First-principles data

Q: What does GGA-PBEsol give for B19 WIr (space group Pmma)?
A: The density of states within about 0.2 eV of the Fermi level is 0.611 states/eV per atom, the mean Fermi velocity is 5.543 10⁵ m/s, the Drude plasma energy (mean over directions) is 6.715 eV and the resistivity times mean free path, ρλ (mean over directions) is 7.298 10⁻¹⁶ Ω m².

Q: What does GGA-PBEsol give for CdS (space group P3_121) (remark: without LO-TO splitting)?
A: The highest zone-center phonon frequency is 295 cm-1.
When CdS (F-43m) is measured, the highest zone-centre phonon is 246 cm⁻¹ (film, 4.1 nm, 100 K, in situ resonant Raman).

Task: estimate the GGA-PBEsol result for ScTlS2 (space group R-3m).
Answer: elastic constant C13 36.50 GPa, elastic constant C33 110.9 GPa, elastic constant C44 34.07 GPa, Poisson's ratio (Hill average) 0.258, longitudinal speed of sound in a polycrystal 4.181 km/s and transverse speed of sound in a polycrystal 2.387 km/s

Q: What does MACE-MPA-0 (machine-learned potential) give for BaCa3Ag4Sn4 (space group C2)?
A: The shear modulus (Hill average) is 21.20 GPa, the Young's modulus (Hill average) is 53.69 GPa, the highest zone-centre vibration of the computed cell is 143.9 cm⁻¹, the energy of mixing from BaAgSn and CaAgSn in the Imm2 structure is 14.28 meV/atom, the Poisson's ratio (Hill average) is 0.266 and the longitudinal speed of sound in a polycrystal is 3.322 km/s.

Q: What does HSE06 give for La6InAgZn4 (space group I4/mmm) (under uniaxial strain of +2.4% in the [001] direction, other dimensions fixed)?
A: The density of states within about 0.4 eV of the Fermi level is 0.822 states/eV per atom.

Task: estimate the LDA result for MgHg4O5 (space group I-4).
Answer: formation energy -0.81 eV/atom

Q: What does r²SCAN give for CoTaO3 (space group R-3) (in the CoVO3 lattice) (remark: without LO-TO splitting)?
A: The highest zone-center phonon frequency is 699 cm-1.

Task: estimate the PET-MAD-S 1.6 (machine-learned potential) result for Nb3AsP2 (space group Fdd2).
Answer: bulk modulus 166 GPa

Task: estimate the MACE-MPA-0 (machine-learned potential) result for CoN (space group F-43m) (at a pressure of 6 GPa) (remark: without LO-TO splitting).
Answer: highest zone-center phonon frequency 290 cm-1

Task: estimate the HSE06 result for mohite (Cu2SnS3) (under uniaxial strain of +0.5% in the [001] direction).
Answer: calculated smallest direct gap 0.541 eV

Q: What does optB86b-vdW give for face-centered cubic Pd?
A: The calculated band gap is 0.00 eV.
Experiment gives it a band gap of 0 eV (a metal, no gap).

Q: What does HSE06 give for MgHg3Te4 (space group P-4m2)?
A: The lowest optical phonon at the zone centre (negative if imaginary) is 22.10 cm⁻¹.

Task: estimate the r²SCAN result for MgInAlSe4 (space group I-4) (remark: doubtful).
Answer: hole mass (harmonic mean over directions) 1.469 m_e

Task: estimate the LDA result for Au2AgZn (space group P4/mmm).
Answer: density of states within about 0.2 eV of the Fermi level 0.269 states/eV per atom and mean Fermi velocity 11.10 10⁵ m/s

Task: estimate the PET-MAD-S 1.6 (machine-learned potential) result for YAuLi (space group Cm).
Answer: volume 20.5 Å³/atom

Task: estimate the HSE06 result for YNi2Al (space group P6_3/mmc).
Answer: volume 16.4 Å³/atom

Q: What does HSE06 give for Hg4SnSe5 (space group I4/mmm)?
A: The density of states within about 0.2 eV of the Fermi level is 0.197 states/eV per atom.

Task: estimate the PBEsol+D3(BJ) result for La2Au4ZnGaIn2 (space group C222).
Answer: density of states within about 0.2 eV of the Fermi level 0.563 states/eV per atom

Task: estimate the PET-OMat-S (machine-learned potential) result for BaSrAlTaO6 (space group F-43m).
Answer: volume 12.6 Å³/atom

Task: estimate the LDA result for RuAlCl6 (space group R-3m) (under uniaxial strain of +1% in the [0001] direction) (remark: not the ground state).
Answer: largest spin moment on one atom 0.721 μB

Q: What does r²SCAN give for AgHg2AlS4 (space group I-42m)?
A: The formation energy is -0.57 eV/atom.

Task: estimate the GGA-PBEsol result for TiSe (space group P-6m2) (on the lattice of TiS).
Answer: density of states within about 0.2 eV of the Fermi level 0.171 states/eV per atom and mean Fermi velocity 2.548 10⁵ m/s

Q: What does GGA-PBEsol give for AgPN2 (space group I-42d) (at a pressure of 4 GPa) (remark: without LO-TO splitting)?
A: The highest zone-center phonon frequency is 1080 cm-1.

Q: What does r²SCAN give for ZrNi4In (space group F-43m)?
A: The density is 9.065 g/cm³, the mean distance to the nearest neighbour is 2.563 Å, the lattice constant a is 6.861 Å and the mean distance from the In site to its 16 nearest neighbours is 2.876 Å.

Q: What does GGA-PBEsol give for Sr2PtAuZn2Si4 (space group C222)?
A: The bulk modulus is 95 GPa.

Task: estimate the r2SCAN+SOC result for Hf3In3Al2 (space group P-62m).
Answer: formation energy -0.27 eV/atom

Task: estimate the MS2 result for NbAl5 (space group P6_322) (remark: doubtful: it includes the strain energy of another functional's geometry).
Answer: formation energy -0.22 eV/atom

Task: estimate the GGA-PBEsol result for K3TeF (space group Pm-3m).
Answer: lowest optical phonon at the zone centre (negative if imaginary) 78.70 cm⁻¹, mean lattice thermal conductivity at 300 K 0.911 W/(m K) and mean lattice thermal conductivity at 300 K with a single isotope of each element 0.914 W/(m K)

Q: What does PET-MAD-S 1.6+D3(BJ) (machine-learned potential) give for TiSnS4 (space group I-4)?
A: The shear modulus (Hill average) is 12.80 GPa, the Young's modulus (Hill average) is 31.74 GPa, the elastic constant C11 is 29.72 GPa, the elastic constant C12 is 7.09 GPa, the elastic constant C13 is 20.98 GPa and the elastic constant C33 is 45.08 GPa.

Task: estimate the r²SCAN result for Nb2Mo2CN3 (space group Pm).
Answer: formation energy -0.82 eV/atom

Q: What does HSE06 give for AgZrPO5 (space group C2/c)?
A: The calculated smallest direct gap is 4.696 eV.

Task: estimate the DSH result for CsLiZnO2 (space group I-4m2).
Answer: calculated smallest direct gap 5.792 eV